## monoclinic Ga2Al5PAs6 (Cm, No. 8)
GFN1-xTB (tight binding) results
average volume per atom: 22 Å³/atom

## AuInSn2 (P4/mmm), (110) surface, 9.7 Å film
PBEsol results
calculated electronic band gap: 0.0 eV

## TiTaCo6 (P4/mmm)
RPBE results
average volume per atom: 12 Å³/atom

## monoclinic Zn2Cd2SSeTe2 (Pm, No. 6)
Stillinger-Weber (force field) results
v_t (polycrystal): 2.251 km/s
Debye temperature (elastic): 248.8 K

## Sc2GaN3 (P-3m1), (10-10) surface, 5.4 Å film
PBE results
electron affinity χ: 3.2 eV

## hcp copper(0001), 4.1 Å film
PBE+D3 results
WF: 4.4 eV
experimental value: Cu (Fm-3m): work function 4.65 eV (clean metal electrode)

## trigonal Sn2GeSTe2(11-20) (P3m1, No. 156), 8.4 Å film
MACE-MPA-0 (machine-learned potential) results
surface formation energy: 0.1 J m⁻²

## tetragonal RbCu4S3 (rubidium copper sulfide) (P4/mmm, No. 123), P_S defect (8-fold site), 1 in 12
r2SCAN results
near-Fermi-level density of states (DOS, window half-width ≈ 0.4 eV): 0.404 states/eV per atom

## hexagonal lead diiodide (P6_3mc, No. 186), atomically thin sheet, 2 layers
PBE+D3(BJ) results
average nearest-neighbour interatomic distance: 3.242 Å
vertical height h between the lowest and highest atoms: 10.84 Å
mean interlayer spacing ⟨d⟩: 7.036 Å

## cubic NiCu2 intermetallic (Fm-3m, No. 225), (110) slab, 7.5 Å film
r²SCAN+rVV10 results
WF: 4.8 eV

## β-tantalum heminitride
PBE results
ΔH_f: -0.9 eV per atom
experimental value: formation enthalpy -270.7 kJ/mol, or -0.9352 eV/atom (298.15 K, combustion bomb calorimetry)

## trirutile zinc antimonate(001), 4.7 Å film
PBEsol results
average nearest-neighbour interatomic distance: 1.899 Å
vertical distance between the film's topmost and bottommost nuclei: 3.806 Å
minimum interatomic distance: 1.863 Å

## trigonal carborundum(11-20) (P3m1, No. 156), 9.3 Å film
r2SCAN results
WF: 4.8 eV
experimental value: SiC (hexagonal, P63mc): work function 4.4 eV (300 K)

## hexagonal NbWS4 (niobium tungsten sulfide) (P-6m2, No. 187), Sb_Nb defect, 1 in 4
PET-OMat-S (machine-learned potential) results
remark: doubtful: it includes the strain energy of another functional's geometry
energy of substitution: 4.9 eV

## rhombohedral Li2RhPtGa4 intermetallic (R-3m, No. 166), V_Li× defect, 32-atom cell
r²SCAN+rVV10 results
near-Fermi-level density of states (DOS, window half-width ≈ 0.4 eV): 0.328 states/eV per atom

## trigonal InAlSbAs (P3m1, No. 156)
PBE results
remark: doubtful: the k-mesh, or the interpolation on it, may be too coarse
G_VRH: 23.20 GPa
isotropic Young's modulus in the Voigt–Reuss–Hill (VRH) scheme: 60.02 GPa
elastic stiffness constant C11: 80.95 GPa
elastic stiffness constant C12: 39.16 GPa
elastic stiffness constant C44: 19.82 GPa
Hill-averaged Poisson ratio: 0.294